1. tetragonal ZrSi5N8 (I-4): HSE06@PBE calculated widest band gap in the vicinity of the Fermi level 4.693 eV, calculated energy gap between occupied and unoccupied states 4.693 eV
2. rhombohedral Sr2Zr7O16 (R-3), neutral H_{i} defect, 25-atom cell, chemical potentials of the pure elements: GGA-PBE (remark: doubtful: it includes the strain energy of another functional's geometry) E_form 1.99 eV
3. BiIn2SbTe6, neutral In vacancy (site 2 of 2) in a sheet, 20-atom cell: HSE (remark: doubtful) E_vac − E_F 4.66 eV
4. cubic Cd4Te3Se (P-43m): PBE+D3(BJ) (remark: doubtful: it includes the strain energy of another functional's geometry) enthalpy of mixing ΔH_mix from the F-43m end members CdTe and CdSe 9.081 meV/atom
5. vacancy-ordered double perovskite cesium hexabromoplatinate(IV) (Fm-3m): r²SCAN calculated bandgap 1.58 eV; vs experimental value: optical gap = 1.88 eV (powder)
6. orthorhombic SiGe3 (Imm2): GGA-PBE crystallographic density D_x 4.448 g/cm³, mean NN distance 2.432 Å, cell parameter a 4.010 Å, lattice constant b 13.22 Å, c-axis length 6.930 Å, mean Ge–neighbor distance (4 nearest neighbors) 2.470 Å
7. zincblende aluminium antimonide, (110) face, 4.4 Å thick film: HSE06@PBE E_vac − E_CBM 3.42 eV; vs experimental value: electron affinity = 3.65 eV (single crystal, (110) face, photoelectric threshold minus gap)
8. beta-elemental tin: GGA-PBE density of states within about 0.4 eV of the Fermi energy 0.505 states/eV per atom
9. NiFe (R-3m), (10-11) surface, 4.3 Å film: r²SCAN (remark: doubtful: it includes the strain energy of another functional's geometry) E_surf 2.33 J m⁻²
10. GeSiO4 (Cmmm), (010) surface, 15.3 Å film: GGA-PBE calculated bandgap 1.92 eV
11. tetragonal AgTa2Sb3 (P-4m2), neutral v_{Sb} defect (8-fold site), 24-atom cell, chemical potentials of the pure elements: GGA-PBEsol E_form 2.99 eV
12. beta-MgCl2 (P-3m1), Na substituting for Mg, 1 in 9: PBE+D3(BJ) cell parameter a 3.671 Å, c-axis length 5.665 Å, mean distance between the dopant and its 6 nearest neighbours 2.671 Å, ΔV_atom/V_atom 0.203 %
13. elpasolite dipotassium sodium aluminum hexafluoride: HSE06@PBE calculated widest band gap in the vicinity of the Fermi level 9.514 eV, calculated energy gap between occupied and unoccupied states 9.514 eV
14. rhombohedral Bi2Se3 (R-3m), sheet, 2 layers: PBE+D3(BJ) E_vac − E_CBM 5.09 eV
15. orthorhombic ZrPtS4 (Imma): GGA-PBE (remark: doubtful) relative permittivity ε_r (electronic contribution, averaged over directions) 10.92
16. orthorhombic TaSb3O8F4 (Fmmm): GGA-PBEsol mean Sb–neighbor distance (6 nearest neighbors) 1.950 Å
17. double perovskite Cs2AgInF6 (Fm-3m), (110) face, 6.4 Å thick film: PBE+D3 IP 6.07 eV
18. rhombohedral InGaN2 (R3m): GGA-PBEsol cell parameter a 3.350 Å, c-axis length 16.55 Å
19. tetragonal WMoO6 (P4mm), Ta_{W} defect, 1 in every 4 substituted: r²SCAN (remark: doubtful: the cell's symmetry or starting geometry may have kept it from a lower structure) mean distance between the dopant and its 5 nearest neighbours 1.936 Å
20. delafossite silver gallate (R-3m), neutral v_{Ga} defect, 28-atom cell, chemical potentials of the pure elements: GGA-PBEsol E_form 7.73 eV
21. hexagonal CsScCl3 (P6_3/mmc), neutral v_{Sc} defect, calculated in a cell of 30 atoms: TPSS (remark: doubtful: the average over energy may be far from the value at the Fermi level itself, and can even change the other way) density of states within about 0.4 eV of the Fermi energy 0.148 states/eV per atom
22. trigonal Si3Ge2Sn (P3m1), (11-20) face, hydrogen-terminated film, 6.0 Å thick: GGA-PBEsol E_surf with the bulk solid and H2 molecules as reference states 0.194 J m⁻²
23. ilmenite NaSbO3 (R-3), neutral Na vacancy, 40-atom cell: GGA-PBEsol average outward breathing displacement of the defect's nearest neighbours 0.037 Å, maximum displacement of a host atom from its unrelaxed position 0.164 Å
24. L12 LaPd3, (111) face, 4.8 Å thick film: GGA-PBE density of states within about 0.2 eV of the Fermi energy 0.351 states/eV per atom
25. Rb3Bi, (0001) slab, approx. thickness 12 Å, K instead of the outermost Rb: HSE03 IP 2.59 eV
26. tetragonal Ga4SbAs2P (P-42m): LAK formation enthalpy -0.41 eV atom⁻¹
27. tetragonal Pb4SnSe5 (I4/mmm), (100) face, 6.4 Å thick film: PET-OMat-S (machine-learned potential) E_surf 0.46 J m⁻²
28. rhombohedral BiSbSe2Te (R3m), free-standing 2D crystal, 2 ML: optB86b-vdW E_vac − E_CBM 4.91 eV
29. trigonal Ge4SiC (P3m1), Ga_{Ge} defect (site 4 of 4), 1 in every 16 substituted: DFT-LDA density of states within about 0.4 eV of the Fermi energy 0.151 states/eV per atom
30. AlIn (P4/mmm): MACE-MPA-0 (machine-learned potential) cell volume per atom 22.0 A^3/atom
31. Mn2SiGe (P21): GGA-PBEsol net magnetization 0.49 μ_B/atom; vs experimental value: MnSi0.5Ge0.5 (alloy, B20 cubic chiral, P213): saturation moment per atom = 0.5 μB (high-field magnetization)
32. rocksalt lutetium monosulfide, (001) face, 15.9 Å thick film: GGA-PBEsol (remark: doubtful: the k-mesh, or the interpolation on it, may be too coarse) density of states within about 0.2 eV of the Fermi energy 0.353 states/eV per atom